Simulation summary

DFT (r2SCAN) gives GaAlO3 (space group R32, No. 155) a calculated E_g of 4.48 eV. Experimentally, GaAlO3 (alloy, R-3c) has a band gap of 6.45 eV (film, XPS energy-loss onset). PET-OMat-S (machine-learned potential) gives RuCoNiSi6 (space group P3m1) (+3% biaxial strain in the (0001) plane, other dimensions held) a strain energy E_s of 22.91 meV/atom and a direction-averaged in-plane stress σ_ip (positive for tension) of 8.217 GPa. MACE-MPA-0 (machine-learned potential) gives SrAl2ZrO6 (space group Imm2, No. 44) ((001)-plane biaxial strain: +0.8%) a strain energy E_s of 1.308 meV/atom and a direction-averaged in-plane stress σ_ip (positive for tension) of 2.425 GPa. PBE+U gives In3Cu5O4 (space group C2, No. 5) ((100)-plane biaxial strain: +2.25%, cell clamped out of plane) a calculated minimum direct energy gap of 0.434 eV. PET-OMAD-S (machine-learned potential) predicts that Ta3CN2 (space group Amm2) (+0.5% biaxial strain in the (010) plane) has a cell volume per atom of 11.5 A^3/atom. PET-MAD-S 1.6 (machine-learned potential) gives PdZnAl6 (space group Pmmm, No. 47) (-2% uniaxial deformation along [100]) a cell volume per atom of 15.1 A^3/atom. DFT (LDA) gives WS2 (space group Pa-3, No. 205) a cell volume per atom of 16.3 A^3/atom. In the lab, WS2 (R3m) shows a volume of 17.74 Å³/atom (diffraction). DFT-PBE gives Ag2CoBi (space group Fm-3m, No. 225) (with the lattice vectors of Ag2CoSn) a maximum site-projected spin moment of 1.336 μ_B. rev-vdW-DF2 predicts that ordered W0.25Mo0.75O3 (space group Pm, No. 6) ((001)-plane biaxial strain: +2%) has a cell volume per atom of 12.9 A^3/atom. DFT-PBEsol predicts that YSc2InN4 (space group I-4m2, No. 119) (-2% uniaxial deformation along [001]) (remark: doubtful) has a mean electronic dielectric constant ε_∞ of 10.40 and an orientationally averaged refractive index in the long-wavelength limit of 3.224. DFT-PBEsol gives Cu2Ga2HfSnO8 (space group Imm2, No. 44) a magnetization M of 0.03 μ_B/atom. DFT-PBEsol predicts that HfSnS4 (space group Cmmm) (-0.75% biaxial strain in the (001) plane) has a unit-cell edge length a of 8.388 Å, a length of lattice vector b of 8.525 Å, a lattice parameter c of 3.742 Å, a density ρ of 5.280 g/cm³, a mean nearest-neighbor separation of 2.498 Å and a d_min(S–first shell) of 2.491 Å.